DFT results

[r2SCAN+rVV10] Ge3Sb2SeTe5 (P1), Bi_{Ge} center (site 2 of 3), substitution level 1/9: lattice constant a = 4.207 angstrom, b = 4.206 angstrom, lattice parameter c = 21.11 angstrom, mean distance between the dopant and its 3 nearest neighbours = 2.985 angstrom, volumetric strain based on volume per atom = 1.663 %
[PET-MAD-S 1.6 (machine-learned potential)] GeSi2 (P-4m2), neutral V_{Si} center (site 2 of 5), 48-atom simulation cell, Si-rich chemical potentials: energy of formation = 3.26 eV
[r²SCAN] Ni2VPO7 (Cm), neutral v_{Ni} center, supercell of 33 atoms: total magnetization of the cell = 8 μB, maximum spin magnetic moment on a single atom = 1.687 μB
[HSE] (010) Hf2Nb2CN2 surface (Imm2), 11.1 Å thick (remark: doubtful: it includes the strain energy of another functional's geometry): γ_surf = 1.78 J/m2
[r²SCAN] Ba2ZrMnO6 (Fm-3m) (remark: not the ground state): bulk modulus = 173 GPa
[EAM (force field)] (10-10) Mo3Co3Al2 surface (R32), 4.0 Å thick: γ_surf = 1.59 J/m2
[MS1] Sr5Zn6 (Cmmm), neutral V_{Zn} center (site 2 of 3), supercell of 33 atoms: D(E) averaged from about 0.4 eV below to about 0.4 eV above E_F = 0.815 states/eV per atom
[PET-OMat-S (machine-learned potential)] 2H delafossite CuAlO2, Bi_{Cu} center, substitution level 1/8: substitution energy = 1.39 eV
[r2SCAN+rVV10] Ag14InSn (P4/mmm), neutral O_{i} center, 32 atoms per supercell, pure elements as reference: energy of formation = -0.35 eV
[r2SCAN+D3(BJ)-ATM] Y2Pd3RhGe4 (P-4m2): D(E) averaged from about 0.4 eV below to about 0.4 eV above E_F = 0.460 states/eV per atom
[r²SCAN] Cd4HgS2TeSe2 (Cm): theoretical density = 5.778 g cm⁻³, mean nearest-neighbor separation = 2.601 angstrom, lattice constant a = 22.53 angstrom, b = 4.341 angstrom, lattice parameter c = 6.103 angstrom, angle between the a and c axes of the conventional cell = 105.7 deg
[HSE] Fe4PdPt4 (I4/mmm) (remark: doubtful: it includes the strain energy of another functional's geometry): ΔE_f = -0.41 eV atom⁻¹
[r²SCAN] TlPS3 (Immm): V/N = 25.6 Å³/atom; vs lab value: volume 24.65 Å³/atom (diffraction)
[HSE] Au5Zn4Ge (P4/mmm), (101) surface, 12.5 Å film: theoretical VBM–CBM gap = 0.00 eV
[EAM (force field)] (0001) Co7Ni2 surface (P-31m), 12.0 Å thick: γ_surf = 3.56 J/m2
[PBEsol+DMFT] TiIrSi (P31m), neutral Ti_{Ir} center, supercell of 27 atoms: max. long-lived d moment (PM state) = 0.181 μB, largest instantaneous d-electron local moment = 1.639 μB